Simulation summary

Al₂LuYO₆ [P3̄m1, trigonal], +1.6% equibiaxial strain in (0001); DFT-PBE; V/N: 11.9 A^3/atom
Ga₂HgS₄ [P1, triclinic]; DFT-PBEsol; V/N: 21.9 A^3/atom [lab value: Ga2HgS4 (I-4): volume 22.21 Å³/atom (diffraction)]
β-MnO₂; DFT (LDA) (remark: not the ground state; doubtful); V/N: 8.7 A^3/atom [lab value: volume 9.21 Å³/atom (diffraction)]
AlGa₃InN₅ [Cm, monoclinic]; PET-OMAD-S (machine-learned potential); V/N: 11.9 A^3/atom